DFT results

HSE06 run on α-SnSe (space group Pnma) finished: computed smallest direct gap = 1.381 eV; vs experimental value: smallest direct gap 1.2 eV (orthorhombic, 300 K)
HSEsol run on (112̄0)-oriented GeSi₅C₂ surface (space group P3m1, trigonal), slab thickness = 8.4 Å finished: computed smallest direct gap = 0.685 eV
r2SCAN run on CaHfV2O8 (space group I-4m2), (100) surface, 10.5 Å film finished: computed smallest direct gap = 2.925 eV
rVV10 run on Rb₂CdSnCl₆ (space group R3̄, rhombohedral) finished: computed smallest direct gap = 2.680 eV
HSE06 run on (112̄0)-oriented SrCuSb surface (space group P6₃/mmc, hexagonal), slab thickness = 4.5 Å finished: computed smallest direct gap = 1.732 eV
r2SCAN+rVV10 run on KNa₂P (space group Pmmn, orthorhombic) finished: computed smallest direct gap = 0.726 eV
PBEsol+D3(BJ) run on AlPSiS (space group P3m1, trigonal), sheet, 1L nanosheet finished: computed smallest direct gap = 2.334 eV
PBEsol run on (112̄0)-oriented Ca₄N₂ClI surface (space group R3̄m, rhombohedral), slab thickness = 5.5 Å finished: computed smallest direct gap = 0.666 eV
HSE06 run on (001)-oriented LaVO₄ surface (space group I4₁/a, tetragonal), slab thickness = 11.9 Å finished: computed smallest direct gap = 4.623 eV
rVV10 run on Sn2TeSe6 (space group C2/m), sheet, 1 layer finished: computed smallest direct gap = 0.958 eV
PBEsol run on ZrPt₄S₅Se₅ (space group Cm, monoclinic), sheet, 1L nanosheet finished: computed smallest direct gap = 0.947 eV
HSE06 run on (100)-oriented Pb₂SSe surface (space group Fmmm, orthorhombic), slab thickness = 10.6 Å finished: computed smallest direct gap = 0.557 eV; vs experimental value: bulk PbS0.5Se0.5 (alloy, Fm-3m): band gap 0.33 eV (300 K)
HSE06+D3(BJ) run on InSbO₃ (space group R3̄, rhombohedral), sheet, thickness of 2 layers finished: computed smallest direct gap = 4.332 eV
HSE06 run on ScIn2N3 (space group Immm), (010) surface, 4.6 Å film finished: computed smallest direct gap = 1.470 eV
rMGGAC run on h-BN (space group P63/mmc) finished: computed smallest direct gap = 5.638 eV; vs experimental value: BN (hexagonal (h-BN), P63/mmc): smallest direct gap 6.45 eV (film, doped, 300 K, photocurrent excitation spectroscopy)
HSE06+D3(BJ) run on CaSb₂F₁₂ (space group C2, monoclinic), sheet, 1L nanosheet finished: computed smallest direct gap = 7.530 eV